Simulation summary

BaSr2Zr3O9 [P4/mmm] was studied in AM05, where its enthalpy of formation equals -3.46 eV per atom.
InSb3SeTe5 [Cm] (constrained to the BiSb3SeTe5 lattice) was studied in rSCAN (remark: doubtful: the gap is so narrow that the bands may be crossed or inverted), where its calculated electronic band gap equals 0.12 eV.
PtBi2 [I4/mmm] was studied in rSCAN, where its DOS within ~0.2 eV of E_F equals 0.409 states/eV per atom and its mean carrier speed at the Fermi energy equals 8.275 10⁵ m/s.
In experiments on Si3N4 (cubic spinel, Fd-3m), the band gap is 4.8 eV (powder, soft X-ray absorption and emission spectroscopy). Within HSE06, β-Si3N4 (initial symmetry P63/m) is found to have a calculated electronic band gap of 5.78 eV.
PdCd3 [Pm-3m] (constrained to the PdAu3 lattice) was studied in GGA-PBE, where its ⟨d_NN⟩ equals 2.899 Å and its average Cd-site bond length (12 nearest neighbors) equals 2.899 Å.
Measurements on unstrained Ni (Fm-3m) find a saturation moment per atom of 0.606 μB (at absolute zero). Ni (+0.8% isotropic strain within the (111) plane) was studied in GGA-PBEsol, where its net magnetic moment μ equals 0.63 μB/atom.
Na6CTe [P-6m2] was studied in GGA-PBE, where its enthalpy of formation equals 0.18 eV per atom.
BaSnPb2O6 [P4/mmm] (constrained to the BaSnZr2O6 lattice) was studied in GGA-PBEsol, where its ⟨d_NN⟩ equals 2.246 Å and its average Pb-site bond length (6 nearest neighbors) equals 2.081 Å.
Within GGA-PBEsol, MnNiF4 [Cmmm] is found to have a lowest optical phonon frequency at Γ (imaginary shown as negative) of 65.73 cm-1.
Experimentally, GaAs (P63mc) has a highest zone-centre phonon of 267 cm⁻¹ (nanostructure, Raman scattering at room temperature). wurtzite GaAs [P63mc] (+1.5% isotropic strain within the (0001) plane) was studied in PBEsol+D3 (remark: without LO-TO splitting), where its ω_max(Γ) equals 268 cm-1.
Within GGA-PBE, ordered Hf0.5Zr0.5O2 [P-4m2] is found to have a lowest optical phonon frequency at Γ (imaginary shown as negative) of 54.31 cm-1, a one-third of the trace of the high-frequency dielectric tensor of 5.256, a polarization-averaged long-wavelength refractive index of 2.293 and an optical anisotropy Δn (n_e − n_o) of -0.139.
MnBi2Se2Te2 [R3m] ((0001) biaxial strain, ε_∥ = +2%, ε_⊥ = 0) was studied in PBE+D3(BJ), where its net magnetic moment μ equals 0.71 μB/atom.
ordered W0.5Mo0.5Se2 [P-6m2] ((0001) biaxial strain, ε_∥ = +2.4%, ε_⊥ = 0) was studied in PET-OMAD-S+D3(BJ) (machine-learned potential) (remark: without LO-TO splitting), where its ω_max(Γ) equals 346 cm-1.
In the lab, unstrained SrO (NaCl structure, Fm-3m) shows a smallest direct gap of 5.79 eV (2 K, at X). SrO [Fm-3m] (constrained to the BaO lattice) was studied in HSE06, where its calculated lowest direct bandgap equals 3.933 eV.
Li6O2ClBr [P4/mmm] (+3.6% strain along [001], no Poisson relaxation) was studied in GGA-PBE, where its energy difference ΔE with respect to the unstrained lattice equals 3.392 meV per atom and its σ_uniaxial (tensile > 0) equals 2.668 GPa.
Within GGA-PBE, BaTiO2S [Pm] (-0.8% uniaxial strain along [010]) is found to have a calculated electronic band gap of 1.78 eV.